CoLiP2Se6 (R3); r2SCAN+rVV10; volume: 22 Å^3/atom
TaBO4 (I41/amd); r2SCAN+rVV10; volume: 9 Å^3/atom [experimental value: volume = 8.82 Å³/atom (diffraction)]